DFT results

crystal; symmetry; case; method; remark; result; expt.
tetragonal MoSi2; -; at 12 gigapascals; GGA-PBEsol; without LO-TO splitting; highest zone-center phonon frequency 465 cm-1; MoSi2 (I4/mmm) at ambient pressure: highest zone-centre phonon 440 cm⁻¹ (Raman scattering)
W3SSe5; -; sheet; HSE06@PBE; doubtful; ionization energy 5.26 eV; -
BAl3As4; Amm2; -; GFN1-xTB (tight binding); -; volume 19.5 Å³/atom; -
ScTaO4; I-4m2; -; GGA-PBEsol; -; "lowest optical phonon at the zone centre (negative if imaginary) 108.9 cm⁻¹; mean electronic relative permittivity 4.804; long-wavelength refractive index (mean over directions) 2.192; birefringence (extraordinary less ordinary index) -0.087"; -